Computed values

Formula & Space group & Case & Functional & Remark & Result & experiment \\
\hline
Ag₂TeI₄ & I4/m & biaxially strained by +1.6% in the (100) plane, cell otherwise fixed & HSE06 & - & softest optical mode frequency at q = 0 (negative if unstable) 29.89 cm-1 & - \\
NaCd₂GaO₄ & I4̄2m & - & r²SCAN+rVV10 & doubtful: it relaxed to a cell whose proportions differ from the given one's by over 8% & hole conductivity effective mass (directional harmonic mean) 0.655 m0 & - \\
Hf₂ZrCrN₂ & Amm2 & - & r2SCAN & - & magnetic moment 0.26 Bohr magnetons per atom & - \\
HfPdGeSi & Pmn2₁ & - & PET-MAD-S 1.6 (machine-learned potential) & without LO-TO splitting & top zone-centre optical mode 347 cm-1 & - \\
TeO2 & Fdd2 & - & PET-OMAD-S (machine-learned potential) & without LO-TO splitting & top zone-centre optical mode 670 cm-1 & TeO2 (P43212): highest zone-centre phonon = 786 cm⁻¹ (single crystal, 85 K, Raman scattering) \\
Hf₂Nb₂CN₃ & P3̄m1 & - & PBEsol & without LO-TO splitting & top zone-centre optical mode 715 cm-1 & - \\
anatase TiO₂ & - & +0.8% uniaxial strain parallel to [001] & r2SCAN & - & length of lattice vector a 3.769 Å; lattice constant c 9.661 Å; density 3.865 g cm⁻³; avg. NN distance r_NN 1.931 Å; shortest bond length from O to its first coordination sphere 1.931 Å; d_max from O to its first coordination shell 1.993 Å & unstrained TiO2 (anatase, I41/amd): a = 3.784, c = 9.514 Å, density = 3.9 g/cm³ \\
Ti₃NbCu₂ & P4/mmm & cell parameters taken from Ti₃NbPd₂ & PBEsol & - & average DOS within approximately ±0.2 eV of the Fermi level 1.382 states/eV per atom; DOS spin polarization near E_F 5.09 %; largest local magnetic moment (spin contribution) 0.564 μ_B; intraband plasma frequency ω_p (isotropic average) 4.188 eV; ħω_p,ab 4.472 eV; Drude plasma frequency for light polarized along c 3.552 eV & - \\